First-principles data

We ran BEEF-vdW on LuO2 (C2/m) and found that its volume is 12.6 Å³/atom.
We ran BLYP+D3 on CaSrGe (F-43m) and found that its volume is 33.1 Å³/atom. As measured, CaSrGe (Pnma) has a volume of 30.77 Å³/atom (diffraction).
We ran SG4 on Al5N4As (Imm2) and found that its volume is 12.0 Å³/atom.
When VTaGe4 (C2/m) (P = 5 GPa) is calculated with PBEsol, the volume is 14.7 Å³/atom.
We ran rev-vdW-DF2 on HfZr2 (P6/mmm) and found that its volume is 22.4 Å³/atom.
When PtSi2 (Pnnm) is calculated with r2SCAN, the volume is 16.0 Å³/atom.
We ran LDA on CdGeBi2 (I-42d) and found that its volume is 33.0 Å³/atom.
When Zr4In2BC (P-3m1) is calculated with PBEsol, the volume is 18.5 Å³/atom.
When GaAl4SbAs4 (Imm2) (at 6 GPa) is calculated with r2SCAN, the volume is 22.3 Å³/atom.
When B2 rhodium aluminide (Pm-3m) (-2% strain applied along the [110] axis) is calculated with r²SCAN+D3(BJ), the volume is 12.9 Å³/atom.
When ScAl4N5 (I-4m2) is calculated with PBEsol, the volume is 11.2 Å³/atom.
We ran r²SCAN+SOC on ScAl4Sb5 (I-4) and found that its volume is 30.8 Å³/atom.
When TaCr2 (Fd-3m) (-1% strain applied along the [111] axis) is calculated with PET-OMAD-S (machine-learned potential), the volume is 13.4 Å³/atom. In experiments on unstrained TaCr2 (P63/mmc), the volume is 14.11 Å³/atom (diffraction).
We ran PET-OMAD-S (machine-learned potential) on Sc3InN4 (Cmmm) and found that its volume is 11.5 Å³/atom.
We ran revTPSS on SnGe3 (R3m) (+1.5% biaxial strain in the (0001) plane) and found that its volume is 25.0 Å³/atom.
We ran r²SCAN+D4 on As4SiS8 (F-43m) (P = 2 GPa) and found that its volume is 21.0 Å³/atom.
We ran r²SCAN50 on SrSn2Sb2 (C2/m) and found that its volume is 32.1 Å³/atom.
We ran SCAN on NbRuCu2 (P4/mmm) and found that its volume is 13.6 Å³/atom.
When Sn3HfO8 (C2/m) is calculated with r²SCAN+rVV10, the volume is 12.1 Å³/atom.
When rhombohedral aluminum carbide ((10-10) plane strained biaxially by -1%) is calculated with r2SCAN, the volume is 11.3 Å³/atom. Measurements on unstrained Al4C3 (R-3m) find a volume of 11.42 Å³/atom (diffraction).
When Mn3BiI3 (Pm) is calculated with LDA (remark: not the ground state), the volume is 32.2 Å³/atom.
We ran r2SCAN on PbCu2SiSe2Te2 (C2) and found that its volume is 26.0 Å³/atom.
When CsYIn2Br6 (R3) is calculated with HSE06, the volume is 42.7 Å³/atom.
We ran AM05 on BaNaN (I4mm) and found that its volume is 20.7 Å³/atom.
When RhSn (P63/mmc) is calculated with r2SCAN, the volume is 19.0 Å³/atom. Experiment gives RhSn (P213) a volume of 16.92 Å³/atom (diffraction).
When La2CdSi (Pmmm) is calculated with PBEsol, the volume is 26.1 Å³/atom.
When GaAsO3 (R3m) is calculated with PBEsol, the volume is 12.4 Å³/atom.
When InGa3S4 (Pm) is calculated with PBEsol, the volume is 20.7 Å³/atom.
When Zr2InGa (P4/mmm) is calculated with r2SCAN, the volume is 20.3 Å³/atom.
We ran MS-B86bl on CsY2TlSe4 (P-6m2) (-1% strain applied along the [0001] axis) and found that its volume is 31.5 Å³/atom.
We ran HSE06 on Li4SrAs2 (R-3m) and found that its volume is 19.0 Å³/atom.
When Ga5NP3As (R3m) is calculated with PBEsol, the volume is 18.8 Å³/atom.